Formula; Symmetry; Method; Atomic volume [Å³ per atom]; experiment
melonite (NiTe2); -; PET-OMat-S (machine-learned potential); 23; volume = 22.94 Å³/atom (diffraction)
Bi4AsTe4Br; C2/m; PBE+D3(BJ); 32; -